DFT results

Sb4SSeTe4 [P1, No. 1], neutral Se self-interstitial, periodic cell with 30 atoms
functional: DFT-LDA
remark: doubtful: the k-points may have missed a band edge, or a crossing of bands
calculated largest eigenvalue gap in the neighborhood of the Fermi level: 0.256 eV
calculated ε(lowest unoccupied) − ε(highest occupied): 0.256 eV

In2GaAlS6 (indium gallium aluminum sulfide) [R3, No. 146]
functional: PBE0@PBE
remark: doubtful
calculated largest eigenvalue gap in the neighborhood of the Fermi level: 2.797 eV
calculated ε(lowest unoccupied) − ε(highest occupied): 2.797 eV

Mg2HgZnO4 (magnesium mercury zinc oxide) [Amm2, No. 38]
functional: GGA-PBE
calculated largest eigenvalue gap in the neighborhood of the Fermi level: 0.691 eV
calculated ε(lowest unoccupied) − ε(highest occupied): 0.691 eV

GaAl3O6 (gallium aluminum oxide) [R3, No. 146]
functional: r2SCAN meta-GGA
calculated largest eigenvalue gap in the neighborhood of the Fermi level: 5.646 eV
calculated ε(lowest unoccupied) − ε(highest occupied): 5.646 eV
measured: GaAl3O6 (alloy, R-3c): band gap 7.88 eV (film, XPS energy-loss onset)

SnSi5Ge6 [Pm], neutral O interstitial, 24-atom cell
functional: HSEsol
calculated largest eigenvalue gap in the neighborhood of the Fermi level: 0.552 eV
calculated ε(lowest unoccupied) − ε(highest occupied): 0.552 eV

ZrC (zirconium carbide) [P6_3mc, No. 186]
functional: HSE06@PBE
calculated largest eigenvalue gap in the neighborhood of the Fermi level: 1.237 eV
calculated ε(lowest unoccupied) − ε(highest occupied): 1.237 eV

SrAgSF [P4/nmm], Lu substituting for Sr, 1 in 8
functional: WC
calculated largest eigenvalue gap in the neighborhood of the Fermi level: 1.264 eV
calculated ε(lowest unoccupied) − ε(highest occupied): 0.000 eV

Lu2NbVO8 [I-4], neutral Li interstitial, 24-atom cell
functional: HSE06+D3(BJ)
calculated largest eigenvalue gap in the neighborhood of the Fermi level: 2.421 eV
calculated ε(lowest unoccupied) − ε(highest occupied): 0.828 eV
M_tot per cell: 1 Bohr magnetons
largest single-site spin moment (m_max): 0.722 Bohr magnetons

SnGeHf2O6, Zr substituting for Hf in a sheet, 1 in 6
functional: PBE0@PBE
calculated largest eigenvalue gap in the neighborhood of the Fermi level: 5.018 eV
calculated ε(lowest unoccupied) − ε(highest occupied): 5.018 eV

cubic BP, S-on-P substitution, 1/27 substitution
functional: GGA-PBEsol
calculated largest eigenvalue gap in the neighborhood of the Fermi level: 1.048 eV
calculated ε(lowest unoccupied) − ε(highest occupied): 0.000 eV
measured: undoped BP (F-43m): band gap 2.1 eV

CoCO3 [R-3c], In substituting for Co, 1 in 8
functional: LDA+U
remark: not the ground state
calculated largest eigenvalue gap in the neighborhood of the Fermi level: 1.392 eV
calculated ε(lowest unoccupied) − ε(highest occupied): 0.000 eV

HfSeS [Cm], Sb substituting for Se (site 1 of 2), 11.1% Sb
functional: PBE0
remark: doubtful: differences from other cells or methods may come from unequal k-meshes, smearings or other settings
calculated largest eigenvalue gap in the neighborhood of the Fermi level: 0.706 eV

ScZnInO4 (scandium zinc indium oxide) [R3m, No. 160]
functional: GGA-PBEsol
calculated largest eigenvalue gap in the neighborhood of the Fermi level: 1.770 eV
calculated ε(lowest unoccupied) − ε(highest occupied): 1.770 eV

InAl2N3 [Cmc21], neutral Al vacancy (site 1 of 2), 24-atom cell
functional: mBJ
remark: doubtful
calculated largest eigenvalue gap in the neighborhood of the Fermi level: 1.155 eV

bct C [I4/mmm]
functional: r2SCAN+rVV10
calculated largest eigenvalue gap in the neighborhood of the Fermi level: 2.584 eV
calculated ε(lowest unoccupied) − ε(highest occupied): 2.584 eV
measured: C (diamond): band gap 5.47 eV (near room temperature)

In3Al2P4As [Cm, No. 8], neutral P self-interstitial, periodic cell with 30 atoms
functional: r2SCAN meta-GGA
calculated largest eigenvalue gap in the neighborhood of the Fermi level: 1.003 eV
calculated ε(lowest unoccupied) − ε(highest occupied): 0.000 eV

WMoO6 (tungsten molybdenum oxide) [P4mm, No. 99], neutral O vacancy (next to 1 W), periodic cell with 32 atoms
functional: GGA-PBE
calculated largest eigenvalue gap in the neighborhood of the Fermi level: 0.339 eV
calculated ε(lowest unoccupied) − ε(highest occupied): 0.000 eV

GaAl5As6 (gallium aluminum arsenide) [P3m1, No. 156]
functional: HSE06 hybrid DFT
calculated largest eigenvalue gap in the neighborhood of the Fermi level: 2.038 eV
calculated ε(lowest unoccupied) − ε(highest occupied): 2.038 eV

anatase HfO2
functional: r2SCAN meta-GGA
calculated largest eigenvalue gap in the neighborhood of the Fermi level: 5.055 eV
calculated ε(lowest unoccupied) − ε(highest occupied): 5.055 eV
measured: HfO2 (monoclinic, P21/c): band gap 5.8 eV

GaAlO3 (gallium aluminum oxide) [R3c, No. 161], neutral O vacancy, periodic cell with 40 atoms
functional: PBE+D3
calculated largest eigenvalue gap in the neighborhood of the Fermi level: 2.965 eV
calculated ε(lowest unoccupied) − ε(highest occupied): 2.965 eV
measured: GaAlO3 (alloy, R-3c): band gap 6.45 eV (film, XPS energy-loss onset)

Cd2HgZnS4 (cadmium mercury zinc sulfide) [P3m1, No. 156], Ag-on-Hg substitution, 1/4 substitution
functional: GGA-PBEsol
remark: doubtful: the moment doesn't fit the electron count, so bands are partly filled on this k-mesh
calculated largest eigenvalue gap in the neighborhood of the Fermi level: 0.567 eV
calculated ε(lowest unoccupied) − ε(highest occupied): 0.000 eV

Al2GaP2As [P3m1], neutral Ga vacancy, 24-atom cell
functional: GGA-PBE
calculated largest eigenvalue gap in the neighborhood of the Fermi level: 0.949 eV
calculated ε(lowest unoccupied) − ε(highest occupied): 0.000 eV

Y2Sc2InN5 (yttrium scandium indium nitride) [R-3m, No. 166], Se-on-N substitution (next to 6 Sc), with 20% selenium
functional: rSCAN
calculated largest eigenvalue gap in the neighborhood of the Fermi level: 0.625 eV
calculated ε(lowest unoccupied) − ε(highest occupied): 0.000 eV

W2MoS3Se3, Br-on-S substitution (site 2 of 3) in a sheet, 1/9 substitution
functional: HSE06@PBE
calculated largest eigenvalue gap in the neighborhood of the Fermi level: 1.260 eV
calculated ε(lowest unoccupied) − ε(highest occupied): 0.627 eV
M_tot per cell: 1 Bohr magnetons
largest single-site spin moment (m_max): 0.329 Bohr magnetons